DFT results

crystal  space group  system  experiment  method  remark  result
K3InIr2O9  P-3m1  -  -  DFT (r2SCAN)  -  largest atomic moment 0.89 μB; magnetisation 0.00 T; lead of parallel spins over the best other order -208 meV per magnetic atom
tetragonal TiVCN  P4/mmm, tetragonal  -  -  DFT (r2SCAN)  -  density 5.57 g/cm³; energy above competing phases 67 meV/atom; cohesive energy 6.65 eV/atom; states at Fermi level 0.32 per eV per atom
Ag2ReI2Cl4  P21/c  -  -  r2SCAN+rVV10  -  calculated band gap 0.0 eV
orthorhombic Na₂CrCl₄  Ibam, orthorhombic  -  Na2CrCl4 (P21/c): volume = 22.69 Å³/atom (diffraction)  r2SCAN+U  -  volume 24 Å³ per atom
triclinic RbV₂O₅  P1, triclinic  -  -  r2SCAN+U  -  density 3.21 g/cm³; energy above competing phases 67 meV/atom
trigonal Mn₅As₂Te₂  P-3m1, trigonal  -  -  hybrid DFT (HSE06)  -  calculated least direct gap 1.72 eV
monoclinic MnSb₄Se₇  C2/m, monoclinic  -  -  r2SCAN+rVV10  -  volume 27 Å³ per atom
triclinic Y₂Hf₅O₁₃  P1, triclinic  -  -  DFT-PBE  -  volume 12 Å³ per atom
Li2CaGeO4  I-42m  -  -  DFT (r2SCAN)  -  formation energy -2.5 eV per atom
tetragonal Li₂WS₄  I-4, tetragonal  -  -  DFT (r2SCAN)  -  formation energy -1.0 eV per atom
trigonal Ag₂ZrS₃  P31m, trigonal  -  -  HSEsol  -  calculated band gap 1.9 eV
tetragonal KAgC₂  P4/mmm, tetragonal  -  -  r2SCAN+rVV10  -  formation energy 0.4 eV per atom
TmCu3Ag2  R3m  -  -  DFT (r2SCAN)  -  density 10.18 g/cm³; energy above competing phases 43 meV/atom; states at Fermi level 0.55 per eV per atom
hexagonal Tm₃Pt₅Al  P-62m, hexagonal  -  -  DFT-PBE  4f moments left out  net magnetic moment 0.0 μB per atom
KGa2  Imma  -  -  DFT (r2SCAN)  -  density 4.06 g/cm³; energy above competing phases 99 meV/atom; cohesive energy 2.31 eV/atom; states at Fermi level 0.56 per eV per atom
ZrPdSn  F-43m  -  -  DFT-PBEsol  -  formation energy -0.8 eV per atom
tetragonal Co₅Pt₄H  I-4m2, tetragonal  -  -  DFT (r2SCAN)  -  formation energy -0.1 eV per atom
K2LiAlF6  P63mc  -  -  r2SCAN0  -  formation energy -3.6 eV per atom
cubic Ti₆IrGe  F4₁32, cubic  -  -  DFT (r2SCAN)  -  volume 16 Å³ per atom
tetragonal LuOs₂Si₂  I4/mmm, tetragonal  -  -  DFT (r2SCAN)  -  calculated band gap 0.0 eV
rhombohedral RbK₂Au₃Sb₂  R-3m, rhombohedral  -  -  r2SCAN+rVV10  -  density 6.88 g/cm³; energy above competing phases -13 meV/atom; cohesive energy 2.98 eV/atom
ThNiSi  I41md  -  -  BEEF-vdW  -  volume 20 Å³ per atom
orthorhombic VFeCo₂As₂  Pmn2₁, orthorhombic  -  -  DFT (r2SCAN)  -  formation energy -0.2 eV per atom
tetragonal LuAuO  P4/nmm, tetragonal  -  -  optB86b-vdW  -  formation energy -2.3 eV per atom
B3O4Cl  P21  no spin  -  r2SCAN+rVV10  -  formation energy -2.3 eV per atom
tetragonal CaSbF₇  P4₂/m, tetragonal  -  -  DFT (r2SCAN)  -  volume 21 Å³ per atom
orthorhombic MnTcO₃  Pnma, orthorhombic  -  -  hybrid DFT (HSE06)  -  net magnetic moment 0.0 μB per atom
orthorhombic K₂NaAlP₂  Ibam, orthorhombic  -  K2NaAlP2 (phase not stated): density = 2.1 g/cm³ (orthorhombic, X-ray density)  r2SCANh  -  calculated least direct gap 2.87 eV; density 2.09 g/cm³; energy above competing phases -62 meV/atom
hexagonal LiTaO₂  P6₃/mmc, hexagonal  -  -  hybrid DFT (HSE06)  -  calculated band gap 2.7 eV
monoclinic Li₂MoO₄  Pc, monoclinic  no spin  Li2MoO4 (R-3): density = 3.03 g/cm³ (single crystal)  DFT (r2SCAN)  -  density 3.10 g/cm³; cohesive energy 5.17 eV/atom
tetragonal YPd₂Be₂  I4/mmm, tetragonal  -  -  DFT (r2SCAN)  -  formation energy -0.6 eV per atom
monoclinic CoBrCl  Cc, monoclinic  -  -  DFT (r2SCAN)  -  density 3.45 g/cm³; energy above competing phases 19 meV/atom; cohesive energy 3.27 eV/atom